{"compound": "L21 Cu2MnIn", "method": "r2SCAN meta-GGA", "V/N [Å3/atom]": 14.7, "expt.": "volume 14.80 Å³/atom (diffraction)"}
{"compound": "Ag2Nb(S2)(P2S6)", "space_group": "Pnma", "method": "r²SCAN+D4", "V/N [Å3/atom]": 21.1, "expt.": "volume 20.92 Å³/atom (diffraction)"}
{"compound": "ceria (CeO2)", "space_group": "No. 225", "system": "on the r2SCAN structure", "method": "DD-RSH-CAM with spin-orbit coupling", "calculated min. direct gap [eV]": 5.07, "expt.": "smallest direct gap 3.37 eV (fluorite, powder, diffuse reflectance)"}
{"compound": "rock salt AgBr", "space_group": "No. 225", "system": "on the r2SCAN structure", "method": "r²SCANh", "calculated electronic band gap [eV]": 2.01, "expt.": "band gap 2.5 eV (powder, UV-vis diffuse reflectance)"}
{"compound": "alpha-SnS", "space_group": "Pnma", "method": "rev-vdW-DF2", "V/N [Å3/atom]": 24.6, "expt.": "volume 24.54 Å³/atom (diffraction)"}
{"compound": "ZrSnS3", "space_group": "No. 62", "method": "PBE0", "highest zone-center phonon frequency with LO-TO splitting [cm^-1]": 344}
{"compound": "perovskite KCoF3", "space_group": "No. 221", "method": "r²SCAN+D3", "V/N [Å3/atom]": 13.2, "expt.": "volume 13.49 Å³/atom (diffraction)"}
{"compound": "CuCrO2", "space_group": "R-3m", "method": "r²SCAN+U, harmonic", "remark": "with Born charges and ε∞ in PBEsol+U", "highest zone-center phonon frequency with LO-TO splitting [cm^-1]": 744}
{"compound": "NiCO3", "space_group": "R-3c", "method": "PBE+D3", "remark": "D3 may have made this false", "a [Å]": 4.616, "lattice parameter c [Å]": 14.689, "expt.": "a = 4.598, c = 14.723 Å (calcite type, 299 K, X-ray diffraction)"}
{"compound": "filled skutterudite CeFe4P12", "method": "PBEsol, at 300 K with vibrations, on the crystal relaxed again in that", "V/N [Å3/atom]": 13.6}
{"compound": "CaZn2P2", "space_group": "No. 164", "method": "DFT (PBEsol)", "V/N [Å3/atom]": 18.5, "expt.": "volume 19.31 Å³/atom (diffraction)"}
{"compound": "alpha-BeO", "system": "on the r2SCAN structure", "method": "AFQMC", "remark": "in a supercell of 12 atoms, carried to the infinite crystal by the RPA", "V/N [Å3/atom]": 6.9, "expt.": "volume 6.90 Å³/atom (diffraction)"}
{"compound": "rock salt EuSe", "method": "r²SCAN+D3", "remark": "the same as its TO mode, since it is a metal in this method", "ω_LO(Γ) [cm^-1]": 140, "expt.": "zone-centre LO phonon 189 cm⁻¹ (cubic, 2 K, IR measurement)"}
{"compound": "Sc5Pb3", "space_group": "No. 193", "method": "B3LYP", "enthalpy of formation [eV/atom]": -0.55, "expt.": "formation enthalpy -490.4 kJ/mol (high-temperature direct synthesis calorimetry)"}
{"compound": "YbCl2", "space_group": "Pbca", "method": "optB86b-vdW", "a [Å]": 6.604, "b [Å]": 12.831, "lattice parameter c [Å]": 6.894, "expt.": "a = 6.7, b = 13.18, c = 6.96 Å (diffraction, on the paper's own axes)"}
{"compound": "orthorhombic CrAs", "method": "vdW-DF-cx", "remark": "in its own antiferromagnetic order", "magnetic moment per atom [μB per atom]": 0.00, "expt.": "CrAs (zincblende, F-43m): saturation moment per atom 1.5 μB (film, 300 K, epitaxial on GaAs(001), field in plane, SQUID magnetometry)"}
{"compound": "ZrI3", "space_group": "No. 59", "method": "vdW-DF-cx", "enthalpy of formation [eV/atom]": -0.96, "expt.": "ZrI3 (phase not stated): formation enthalpy -397.48 kJ/mol (298 K)"}
{"compound": "SrAuSi3", "space_group": "I4mm", "method": "r²SCAN0", "enthalpy of formation [eV/atom]": -0.36}
{"compound": "B20 FeGe", "method": "optB86b-vdW", "compressional wave velocity v_p [km s⁻¹]": 5.80, "shear sound velocity [km s⁻¹]": 3.20, "Debye temperature θ_D [K]": 458, "expt.": "Debye temperature 390 K (cubic B20, single crystal, calorimetric, low-temperature specific heat)"}
{"compound": "Ba2YCu3O7", "space_group": "No. 47", "method": "vdW-DF2", "compressional wave velocity v_p [km s⁻¹]": 5.24, "shear sound velocity [km s⁻¹]": 2.86, "Debye temperature θ_D [K]": 385, "expt.": "longitudinal speed of sound 4.2 km/s (ceramic, 300 K), transverse speed of sound 2.6 km/s (ceramic, 300 K), Debye temperature 410 K (ceramic, calorimetric, low-temperature specific heat)"}
{"compound": "fcc Ir", "space_group": "Fm-3m", "method": "rev-vdW-DF2", "bulk modulus B_0 [GPa]": 364, "expt.": "bulk modulus 355 GPa"}
{"compound": "chromite (FeCr2O4)", "method": "DFT-LDA", "orientation-averaged shear modulus G [GPa]": 58.8, "orientation-averaged Young's modulus [GPa]": 162, "orientation-averaged Poisson's ratio": 0.374, "stiffness matrix element C11 [GPa]": 284, "stiffness matrix element C12 [GPa]": 178, "stiffness matrix element C13 [GPa]": 178, "expt.": "shear modulus 104.9 GPa (chromite, spinel, single crystal, 298 K), C11 322.5 GPa (chromite, single crystal, 298 K), C12 143.7 GPa (chromite, single crystal, 298 K)"}
{"compound": "monoclinic WO2", "method": "revPBE+D3", "V/N [Å3/atom]": 11.2, "expt.": "volume 11.09 Å³/atom (diffraction)"}
{"compound": "filled skutterudite CeOs4P12", "method": "PBE0", "enthalpy of formation [eV/atom]": -0.77}